| compound | symmetry | system | functional | remark | result | experimental value |
|---|---|---|---|---|---|---|
| Ta2O5 | Cmmm | (010) surface, 6.5 Å film | PET-OMat-S (machine-learned potential) | - | surface formation energy 0.7 J/m² | - |
| rhombohedral Pb$_4$SnSe$_4$Te | No. 160 | (11$\bar{2}$0) facet, 6.5 Å thick | PBEsol | - | E$_{vac}$ − E$_{CBM}$ 4.1 eV | - |
| orthorhombic Zn$_2$Zr$_4$NiPdIn$_2$ | No. 38 | - | SevenNet-l3i5 (machine-learned potential) | doubtful: it relaxed to a cell whose proportions differ from the given one's by over 8% | enthalpy of formation -0.4 eV atom⁻¹ | - |
| trigonal TiS$_2$ | No. 164 | freestanding sheet, number of layers: 2 | LDA | - | work function 6.0 eV | - |
| BeSnP2 | I-42d | (110) surface, 3.8 Å film | BLYP | - | computed smallest valence-to-conduction band gap at the same k-point 1.426 eV | - |
| monoclinic Ga$_2$Al$_2$N$_3$As | No. 8 | (010) facet, 5.1 Å thick | SevenNet-0 (machine-learned potential) | - | surface formation energy 0.5 J/m² | - |
| rock-salt TaC | Fm-3m | - | PBE | - | unit cell dimension a 4.479 Å; crystal density 14.27 g/cm3; avg. NN distance r$_{NN}$ 2.239 Å; mean nearest-neighbour (NN) distance of tantalum for a coordination number of 6 2.239 Å | a = 4.459 Å (X-ray diffraction), density 14.5 g/cm³ (fcc) |
| beta-Ga2O3 | C2/m | (100) surface, 17.9 Å film | HSE06@PBE | - | E$_{vac}$ − E$_{CBM}$ 4.4 eV | electron affinity 4 eV (single crystal, (100) face, photoemission spectroscopy) |
| chalcopyrite CaGeN$_2$ | - | - | vdW-DF-C09 | - | mean atomic volume 13 Å^3/atom | - |
| rhombohedral Cu$_2$ReBr$_6$ | No. 148 | freestanding sheet, 1-layer | rev-vdW-DF2 | - | avg. NN distance r$_{NN}$ 2.390 Å; z$_{max}$ − z$_{min}$ of the atomic positions 2.994 Å; unit cell dimension a 6.588 Å | - |
| trigonal GaAlN$_2$ | No. 156 | neutral Al-on-Ga antisite (site 2 of 3), 48-site supercell, all Δμ = 0 relative to the elemental phases | PBE | - | energy of formation -1.9 eV | - |
| Ge3C | P63mc | - | r2SCAN | - | mean density of states in a window of roughly ±0.4 eV centred on E$_F$ 0.130 states/eV per atom | - |
| TaN | P63/mmc | P substituting for N, 1 in 18 | PBE | - | mean density of states in a window of roughly ±0.4 eV centred on E$_F$ 0.185 states/eV per atom | - |
| rhombohedral LiAgCl$_2$ | No. 166 | - | PBEsol | - | unit cell dimension a 3.721 Å; lattice parameter c 18.47 Å | - |
| BaSrHgAs2 | P3m1 | (11-20) surface, 4.6 Å film | PBEsol | - | avg. NN distance r$_{NN}$ 2.791 Å; distance between the top and bottom atomic planes of the slab 3.826 Å; minimum distance between any two atoms 2.569 Å | - |
| 4Hb-TaSe2 | P63/mmc | sheet, 1 layer | PBE+D3(BJ) | - | mean density of states in a window of roughly ±0.2 eV centred on E$_F$ 0.608 states/eV per atom | - |